First-principles data

Q: What does SevenNet-0 (machine-learned potential) give for VCo2Ge in Fm-3m (at 8 GPa)?
A: The volume is 12 Å³/atom.

Q: What does GGA-PBE give for GeSi2O6 in C222 (-0.5% axial strain in the [001] direction)?
A: The mean electron mass is 0.55 m_e.

Experimentally, unstrained ZrNBr (Pmmn) has a volume of 21.37 Å³/atom (diffraction).
Q: What does MACE-MPA-0+D3(BJ) (machine-learned potential) give for ZrNBr in Pmmn ((001) in-plane biaxial strain of +1.6%)?
A: The volume is 21 Å³/atom.

Q: What does r²SCAN give for PdHgPb4 in I422 (+1% uniaxial strain along [001])?
A: The mean transverse strain is -0.451 %.

Task: estimate the SevenNet-l3i5+D3(BJ) (machine-learned potential) result for hexagonal CdTe ((11-20) in-plane biaxial strain of -1%).
Answer: energy relative to the unstrained cell 1.019 meV/atom and mean in-plane stress, positive in tension -0.451 GPa

Q: What does GGA-PBE give for Bi2CdO4 in I4/mmm (at p = 4 GPa)?
A: The calculated band gap is 0.0 eV.

When VOF3 (P21/c) is measured, the volume is 13.02 Å³/atom (183 K, diffraction).
Task: estimate the PBE+D3(BJ) result for VOF3 in Pnc2.
Answer: volume 14 Å³/atom

Task: estimate the MACE-MPA-0 (machine-learned potential) result for Li2FeP2S6 in P312 ((0001) in-plane biaxial strain of +1%).
Answer: volume 19 Å³/atom

Task: estimate the GGA-PBEsol result for InGaPAs in R3m (-0.5% biaxial strain in the (0001) plane).
Answer: energy relative to the unstrained cell 0.547 meV/atom and mean in-plane stress, positive in tension -0.690 GPa

Task: estimate the optB88-vdW result for W2MoGeSi5 in Cm (-3% axial strain in the [001] direction).
Answer: density of states within about 0.2 eV of the Fermi level 0.156 states/eV per atom, energy relative to the unstrained cell 14.28 meV/atom and uniaxial stress, positive in tension -10.66 GPa

Task: estimate the r²SCAN result for La2ScAlO6 in C2/m (+3% biaxial strain in the (100) plane).
Answer: lattice constant a 9.572 Å, lattice constant b 5.694 Å, lattice constant c 5.745 Å, density 5.899 g/cm³, mean distance to the nearest neighbour 2.048 Å and shortest distance from La to its first shell of neighbours 2.428 Å

Q: What does GGA-PBE give for TaRuO4 in P21/c?
A: The largest spin moment on one atom is 0.755 μB.

Q: What does rev-vdW-DF2 give for Sb4SeTe5 in Cm?
A: The energy of formation is -0.1 eV/atom.

Task: estimate the WC result for ZrN in P6_3/mmc (remark: doubtful).
Answer: mean Fermi velocity 4.753 10⁵ m/s

When CeS (Fm-3m) is measured, the volume is 24.11 Å³/atom (diffraction).
Task: estimate the GGA-PBE result for CeS in Fm-3m.
Answer: volume 23 Å³/atom

Q: What does PBE+D3(BJ) give for BiSbTe2 in P3m1 ((0001) in-plane biaxial strain of -2.4%)?
A: The energy relative to the unstrained cell is 8.204 meV/atom and the mean in-plane stress, positive in tension is -1.721 GPa.

Q: What does GGA-PBE give for Cs2PbO3 in Cmcm ((001) in-plane biaxial strain of +3%)?
A: The mean electron mass is 0.46 m_e.

Q: What does mBJ give for GeSiO4 in P2_1 (-0.8% axial strain in the [001] direction)?
A: The mean electron mass is 0.73 m_e.

Task: estimate the PBE+U result for Ca3ZnF8 in Cmmm ((100) in-plane biaxial strain of -2.4%).
Answer: mean electron mass 0.60 m_e

Task: estimate the r²SCAN result for AgCuPdAl in F-43m.
Answer: volume 14 Å³/atom

Q: What does GGA-PBE give for WP in Fm-3m?
A: The density of states within about 0.2 eV of the Fermi level is 1.056 states/eV per atom, the mean Fermi velocity is 5.317 10⁵ m/s and the energy relative to the WC type structure is 807.3 meV/atom.

Q: What does MACE-MPA-0 (machine-learned potential) give for CGeSi10 in Cm?
A: The energy of formation is 0.1 eV/atom.

Task: estimate the LDA (VWN)+SOC result for a two-dimensional crystal of TiSe2.
Answer: density of states within about 0.2 eV of the Fermi level 0.294 states/eV per atom

Task: estimate the r2SCAN+D3(BJ) result for body-centered cubic Rb (+3% axial strain in the [001] direction).
Answer: density of states within about 0.2 eV of the Fermi level 0.821 states/eV per atom, mean Fermi velocity 8.155 10⁵ m/s, energy relative to the unstrained cell -0.395 meV/atom and uniaxial stress, positive in tension -0.021 GPa

Q: What does Stillinger-Weber (force field) give for Zn5S3Se2 in R3m (shear strain of +4.5% between the [11-20] and [1-100] directions)?
A: The energy relative to the unstrained cell is 4.093 meV/atom and the shear stress is 1.405 GPa.

Task: estimate the r²SCAN result for 1T-PtSe2 in P-3m1.
Answer: density of states within about 0.2 eV of the Fermi level 0.196 states/eV per atom

Q: What does GGA-PBEsol give for Hf4Sn2SiGeO16 in P-4m2 (-3% axial strain in the [100] direction) (remark: doubtful: the cells may differ in a second way, such as a distortion that only some of them made, so their differences needn't come from the stated change)?
A: The lattice constant c is 6.538 Å, the density is 7.571 g/cm³, the mean distance to the nearest neighbour is 1.855 Å, the shortest distance from Si to its first shell of neighbours is 1.614 Å, the longest distance from Si to its first shell of neighbours is 1.671 Å and the mean transverse strain is 0.914 %.

Task: estimate the vdW-DF result for AgLiTa2O6 in Cmmm (at 6 GPa).
Answer: calculated band gap 1.5 eV

Task: estimate the GGA-PBE result for HgZnTe2 in P3m1 (+1.5% axial strain in the [0001] direction).
Answer: lowest optical phonon at the zone centre (negative if imaginary) 18.87 cm⁻¹

Task: estimate the LDA result for CaHgF2I2 in R-3m (remark: doubtful: it includes the strain energy of another functional's geometry).
Answer: energy of formation -1.7 eV/atom

Task: estimate the optB88-vdW result for HgGe2SnTe5 in P3m1.
Answer: energy of formation -0.1 eV/atom

Measurements on SrPbO3 (Pnma) find a formation enthalpy of -949.4 kJ/mol (powder, 298.15 K, isoperibol solution calorimetry in 6M HCl).
Q: What does vdW-DF-cx give for SrPbO3 in Imma (remark: doubtful: it includes the strain energy of another functional's geometry)?
A: The energy of formation is -1.9 eV/atom.